Computed values

Crystal & Symmetry & System & Method & Remark & V/N [Å³ per atom] & observed \\
\hline
NiAs-type MoN & P63/mmc & - & MACE-MPA-0 (machine-learned potential) & - & 10.3 & MoN (P63mc): volume 10.01 Å³/atom (diffraction) \\
TiAl & P4/nmm & +1% uniaxial strain along [110] & PET-MAD-S 1.6 (machine-learned potential) & doubtful: it relaxed to a cell whose proportions differ from the given one's by over 8% & 16.5 & - \\
ordered Ga$_{0.5}$Al$_{0.5}$Sb & P$\bar{4}$m2 & - & PBEsol & - & 29.0 & - \\
AlB$_3$N$_4$ & Imm2 & at 3 GPa & r2SCAN+D3(BJ) & - & 9.4 & - \\